Computed values

formula & symmetry & case & expt. & functional & remark & result \\
\hline
Ca2Bi2O7 & No. 74 & - & - & SOGGA11 & - & energy of formation -1.4 eV/atom \\
Rb3K2AgSb2 & No. 166 & - & - & PBEsol & - & lowest optical phonon at the zone centre (negative if imaginary) 37.22 cm⁻¹ \\
Al6PAs5 & No. 21 & - & - & HSE06 & - & theoretical widest gap near the Fermi level 2.027 eV; theoretical gap between filled and empty levels 2.027 eV \\
Ta4W3 & I4/mmm & neutral W-on-Ta antisite (next to 9 Ta and 5 W), 35-atom cell & - & PBEsol & - & density of states within about 0.4 eV of the Fermi level 0.785 states/eV per atom \\
Ti2Rh & No. 139 & (110) facet, 8.6 Å thick film & - & vdW-DF-cx & - & density of states within about 0.2 eV of the Fermi level 1.215 states/eV per atom \\
WSnS2Te2 & No. 8 & - & - & rVV10 & - & volume 27 Å³/atom \\
HfTiIrAl8 & No. 139 & - & - & PBEsol & - & energy of formation -0.5 eV/atom \\
TaVN & No. 156 & (11-20) facet, 7.5 Å thick film & - & optPBE-vdW & - & density of states within about 0.2 eV of the Fermi level 0.822 states/eV per atom \\
η-AuSn4 & No. 68 & (010) facet, 5.9 Å thick film & - & HSE06 & - & work function 3.8 eV \\
Al4CO4 & No. 36 & Nb_Al defect (site 3 of 3), 12.5% Nb doping & - & PBEsol & doubtful: differences from other cells or methods may come from unequal k-meshes, smearings or other settings & largest spin moment on one atom 0.805 μB \\
V3Mo & No. 71 & (100) facet, 9.0 Å thick film & - & r²SCAN & - & surface energy 3.0 J/m2 \\
CaCoNiSi2 & No. 119 & - & - & HSE06 & - & density of states within about 0.2 eV of the Fermi level 0.494 states/eV per atom \\
PbHfO3 & No. 12 & (110) facet, 11.2 Å thick film & bulk PbHfO3 (perovskite, Pbam): band gap 3.4 eV (optical measurement) & HSE06 & - & theoretical band gap 3.6 eV \\
Ti3Nb2Al2 & R-3m & (0001) surface, 13.3 Å film & - & r²SCAN & - & work function 3.1 eV \\
Y6BiAs2S3 & P-1 & neutral S vacancy (site 2 of 2), 36-atom cell, from the pure elements & - & r²SCAN & - & defect formation energy 4.8 eV \\
Ta2Te2Se & - & neutral V_Te defect (site 1 of 2) in a sheet, 30-atom simulation cell & - & PBEsol & - & work function 4.8 eV \\